Computed values

Task: estimate the SevenNet-l3i5 (machine-learned potential) result for Mn2Fe5Co in P3m1 (remark: without LO-TO splitting).
Answer: ω_max(Γ) 364 1/cm

Q: What does TASK give for C2H6N10O2 in P-1 (+2% (001) biaxial strain) (remark: doubtful)?
A: The orientationally averaged effective hole mass (harmonic average) is 6.202 m_e.

Q: What does optB88-vdW give for RbKSrCr2O8 in R3m?
A: The theoretical bandgap is 2.92 eV.

Task: estimate the PET-OMat-S (machine-learned potential) result for Mo3Cu in Pm-3n.
Answer: longitudinal sound velocity v_l (polycrystalline) 5.207 km s⁻¹, S-wave velocity of the polycrystalline material 2.266 km s⁻¹ and Debye temperature from elastic wave velocities 310.0 K

Task: estimate the HSEsol result for LaLi2Au3 in P4/mmm.
Answer: D(E) averaged from about 0.2 eV below to about 0.2 eV above E_F 0.387 states/eV per atom

Q: What does DFT (r2SCAN) give for In3Ga4AlAs8 in Pm (+2% biaxial strain in the (010) plane)?
A: The a-axis lattice constant is 6.925 Å, the lattice constant b is 4.066 Å, the cell parameter along the c axis is 14.54 Å, the crystal density is 5.071 g/cm³, the average nearest-neighbor distance ⟨d_NN⟩ is 2.510 Å and the shortest bond length from In to its first coordination sphere is 2.603 Å.

Q: What does PET-OMat-S (machine-learned potential) give for Rh4Fe in R-3m?
A: The B_0 is 174 GPa.

Task: estimate the hybrid DFT (HSE06) result for KRbU2O6 in Fm-3m (+1% axial strain in the [111] direction) (remark: doubtful: the result may have an error that comes from the set-up or the analysis).
Answer: photon energy at which the absorption coefficient reaches 10 μm⁻¹ 6.113 eV, R(589 nm) 11.22 %, n(589 nm) 2.008, optical constant k at λ = 589 nm 0.000, n(193 nm) 2.777 and optical constant k at λ = 193 nm 0.449

Q: What does AM05 give for GaB3N3P in Amm2?
A: The D(E) averaged from about 0.2 eV below to about 0.2 eV above E_F is 0.322 states/eV per atom.

Task: estimate the DFT (PBEsol) result for AgNaTa2O6 in Amm2 (remark: doubtful).
Answer: electron effective mass m* 0.40 m_e

Q: What does HSE12 give for C6H10S6 in C2 (at a pressure of 6 GPa)?
A: The theoretical bandgap is 2.78 eV.

Q: What does rSCAN give for AgAlTiS4 in C2?
A: The orientationally averaged effective hole mass (harmonic average) is 1.152 m_e.

Experimentally, NiSe2 (Pa-3) has a formation enthalpy of -109 kJ/mol, or -0.376 eV per atom (give or take 0.044, at 298 K).
Q: What does hybrid DFT (HSE06) give for NiSe2 in Pbca (remark: doubtful: it includes the strain energy of another functional's geometry)?
A: The heat of formation is -0.20 eV atom⁻¹.

Q: What does DFT (PBEsol) give for CuFeCl3I in P1 (remark: not the ground state)?
A: The a-axis lattice constant is 5.580 Å, the lattice constant b is 5.854 Å, the cell parameter along the c axis is 6.364 Å, the crystal density is 3.485 g/cm³ and the average nearest-neighbor distance ⟨d_NN⟩ is 2.269 Å.

Q: What does DFT (PBEsol) give for Ir2Co8NiRh in C2?
A: The D(E) averaged from about 0.4 eV below to about 0.4 eV above E_F is 1.392 states/eV per atom, the spin polarization P close to the Fermi level is -24.80 % and the maximum site-projected spin moment is 1.638 Bohr magnetons.

Task: estimate the MACE-MPA-0 (machine-learned potential) result for Ba2AuN in R3m.
Answer: G_VRH 14.24 GPa, Young's modulus (Voigt–Reuss–Hill average) 37.78 GPa, energy difference ΔE with respect to the R-3m phase 1.23 meV/atom, VRH Poisson's ratio 0.327, longitudinal sound velocity v_l (polycrystalline) 2.828 km s⁻¹ and S-wave velocity of the polycrystalline material 1.434 km s⁻¹

Q: What does hybrid DFT (HSE06) give for UAu2 in Cmmm?
A: The net spin moment is 0.00 Bohr magnetons per atom.

Q: What does evGW@r2SCAN give for Pb3GeSe4 in I4/mmm (on the lattice of Pb3SnSe4)?
A: The theoretical direct band gap is 0.674 eV and the median ħω of optical transitions is 2.777 eV.

Q: What does SevenNet-l3i5 (machine-learned potential) give for Na2Sc2As2O in I4/mmm (uniaxially strained by +3.6% along [001], zero transverse strain)?
A: The ΔE vs. the undeformed cell is 5.457 meV/atom and the applied uniaxial stress (σ > 0 for tension) is 2.092 GPa.

Q: What does DFT (r2SCAN) give for Ru6Cd5P in Immm (at the lattice parameters of Ru6In5P)?
A: The average nearest-neighbor distance ⟨d_NN⟩ is 2.516 Å and the ⟨d_NN⟩ (Cd site, 14-fold coordination) is 2.970 Å.

Q: What does DFT (PBEsol) give for Li2Ba2SbBi in P-6m2 (+3% shear strain between [0001] and [11-20])?
A: The orientationally averaged effective hole mass (harmonic average) is 0.151 m_e, the ΔE vs. the undeformed cell is 2.377 meV/atom and the τ is 0.806 GPa.

Task: estimate the MACE-MPA-0 (machine-learned potential) result for Mg2DyIn3 in Cmmm (remark: without LO-TO splitting).
Answer: ω_max(Γ) 204 1/cm

Q: What does SevenNet-l3i5 (machine-learned potential) give for Sc2MnCuSn4 in Amm2?
A: The G_VRH is 10.45 GPa, the Young's modulus (Voigt–Reuss–Hill average) is 29.67 GPa, the VRH Poisson's ratio is 0.419, the longitudinal sound velocity v_l (polycrystalline) is 3.332 km s⁻¹, the S-wave velocity of the polycrystalline material is 1.243 km s⁻¹ and the Debye temperature from elastic wave velocities is 152.3 K.

In the lab, CdS (F-43m) shows a volume of 24.81 Å³/atom (diffraction).
Task: estimate the Stillinger-Weber (force field) result for CdS in P63mc.
Answer: atomic volume 24.8 Å^3/atom